{"compound": "NbSn3S8", "space_group": "P-3m1", "system": "at 1 GPa", "method": "mBEEF", "calculated band gap [eV]": 0.0}
{"compound": "RhPd5", "space_group": "P4/mmm", "system": "under biaxial strain of -2% in the (100) plane", "method": "r2SCAN+D3(BJ)-ATM", "volume [Å³/atom]": 14}
{"compound": "ordered Zn0.75Cd0.25AsP", "space_group": "P1", "method": "GGA-PBEsol", "volume [Å³/atom]": 20}
{"compound": "ScNiF6", "space_group": "R-3", "method": "r2SCAN+rVV10", "volume [Å³/atom]": 12}
{"compound": "Zr4BN3", "space_group": "Pm-3m", "method": "MACE-MPA-0 (machine-learned potential)", "remark": "without LO-TO splitting", "highest zone-center phonon [cm-1]": 516}
{"compound": "AgZnSn", "space_group": "P6_3mc", "method": "GGA-PBEsol", "calculated band gap [eV]": 0.0}
{"compound": "ordered PbSe0.8Te0.2", "space_group": "R-3m", "system": "under biaxial strain of +2% in the (0001) plane", "method": "GGA-PBEsol", "lowest optical phonon at the zone centre (negative if imaginary) [cm⁻¹]": 27.20}
{"compound": "Mo3S5Se", "space_group": "Cm", "method": "r2SCAN+rVV10", "lowest optical phonon at the zone centre (negative if imaginary) [cm⁻¹]": 81.69}
{"compound": "Li4HgN2", "space_group": "R-3m", "method": "DFT-LDA", "volume [Å³/atom]": 11}
{"compound": "AgPtPd2", "space_group": "P4/mmm", "method": "optB88-vdW", "calculated band gap [eV]": 0.0}
{"compound": "ordered Ba0.5Sr1.5MgAs2", "space_group": "Cm", "method": "GGA-PBEsol", "calculated band gap [eV]": 1.0}
{"compound": "FrRb2TaO4", "space_group": "I-42m", "system": "under biaxial strain of +2% in the (001) plane", "method": "GGA-PBEsol", "volume [Å³/atom]": 24}
{"compound": "Cd4GeS5", "space_group": "I4/mmm", "method": "r²SCAN", "remark": "doubtful: differences from other cells or methods may come from unequal k-meshes, smearings or other settings", "lowest optical phonon at the zone centre (negative if imaginary) [cm⁻¹]": -154.2}
{"compound": "LaBiO4", "space_group": "C2/c", "method": "r²SCAN", "remark": "doubtful", "hole mass (harmonic mean over directions) [m_e]": 2.342}
{"compound": "P", "space_group": "Amm2", "system": "-1% biaxial strain in the (001) plane", "method": "revPBE0", "calculated smallest direct gap [eV]": 2.481, "lab value": "unstrained P (black phosphorus, orthorhombic, Cmce): band gap = 0.34 eV (direct, bulk, approximate)"}
{"compound": "ScInGaN3", "space_group": "P3m1", "method": "r²SCAN", "formation energy [eV/atom]": -0.7}
{"compound": "NiSe2", "space_group": "P-3m1", "method": "PBEsol+DMFT", "largest lasting moment of a d shell in the paramagnet [μB]": 0.078, "largest instantaneous moment of a d shell [μB]": 1.083, "mass enhancement of the quasiparticles": 1.150}
{"compound": "CsCd4As3", "space_group": "P4/mmm", "method": "PET-OMAD-S (machine-learned potential)", "volume [Å³/atom]": 27, "lab value": "volume = 27.29 Å³/atom (200 K, diffraction)"}
{"compound": "B-type Sc2O3", "system": "-0.75% [001] uniaxial strain", "method": "r2SCAN+rVV10", "volume [Å³/atom]": 11, "lab value": "unstrained Sc2O3 (Ia-3): volume = 11.80 Å³/atom (diffraction)"}
{"compound": "SnSiC", "space_group": "P-3m1", "system": "uniaxially strained by +3% along [1-100], zero transverse strain", "method": "SevenNet-0 (machine-learned potential)", "remark": "without LO-TO splitting", "highest zone-center phonon [cm-1]": 1235}
{"compound": "ordered Ga0.5Al0.5As0.75Sb0.25", "space_group": "Fmm2", "method": "AK13", "hole mass (harmonic mean over directions) [m_e]": 0.233}
{"compound": "Ti6N", "space_group": "P-31m", "system": "+1% biaxial strain in the (0001) plane", "method": "GFN1-xTB (tight binding)", "remark": "without LO-TO splitting", "highest zone-center phonon [cm-1]": 324}
{"compound": "NiAs-type SnCu", "method": "PET-OMat-S (machine-learned potential)", "remark": "without LO-TO splitting", "highest zone-center phonon [cm-1]": 206}
{"compound": "AlIn3O4", "space_group": "Amm2", "method": "GGA-PBEsol", "formation energy [eV/atom]": -1.7}
{"compound": "BiGaF6", "space_group": "R-3", "system": "under biaxial strain of -0.5% in the (11-20) plane", "method": "r²SCAN", "calculated band gap [eV]": 5.5}
{"compound": "V5Pt", "space_group": "Cmmm", "method": "r²SCAN", "lattice constant a [Å]": 4.327, "lattice constant b [Å]": 12.32, "lattice constant c [Å]": 3.027, "density [g/cm³]": 9.254, "mean distance to the nearest neighbour [Å]": 2.521}
{"compound": "Ag2ZnGeTe2Se2", "space_group": "P1", "method": "r²SCAN", "density [g/cm³]": 5.775, "mean distance to the nearest neighbour [Å]": 2.525, "lattice constant a [Å]": 6.177, "lattice constant b [Å]": 6.182, "lattice constant c [Å]": 7.149, "mean distance from the Ag site to its 4 nearest neighbours [Å]": 2.723}
{"compound": "Nb2Au", "space_group": "I4/mcm", "method": "GGA-PBEsol", "resistivity times mean free path, ρλ (in the basal plane) [10⁻¹⁶ Ω m²]": 14.81, "resistivity times mean free path, ρλ (along c) [10⁻¹⁶ Ω m²]": 11.89, "Poisson's ratio (Hill average)": 0.326, "longitudinal speed of sound in a polycrystal [km/s]": 5.078, "transverse speed of sound in a polycrystal [km/s]": 2.582, "elastic Debye temperature [K]": 329.1}
{"compound": "CdAt2", "space_group": "R-3m", "system": "under 2 GPa", "method": "rMS-RPBEl", "calculated band gap [eV]": 1.4}
{"compound": "V2CuAl", "space_group": "P4/mmm", "method": "GGA-PBEsol", "lowest optical phonon at the zone centre (negative if imaginary) [cm⁻¹]": 186.0, "resistivity from phonons at 300 K (in the basal plane) [μΩ cm]": 15.97, "resistivity from phonons at 300 K (along c) [μΩ cm]": 61.84, "electron-phonon coupling constant λ": 0.442, "electrons' mean free path at 300 K [nm]": 4.360}
{"compound": "La4Se3O4", "space_group": "Amm2", "system": "under biaxial strain of -1.6% in the (010) plane", "method": "HISS", "calculated smallest direct gap [eV]": 2.215, "lab value": "unstrained La4Se3O4 (Amm2): band gap = 1.89 eV (diffuse reflectance)"}
{"compound": "ordered Mg0.2Hg0.8Se", "space_group": "R3m", "system": "fixed MgCd4Se5 cell", "method": "r²SCAN", "mean distance to the nearest neighbour [Å]": 2.630, "mean distance from the Hg site to its 4 nearest neighbours [Å]": 2.656}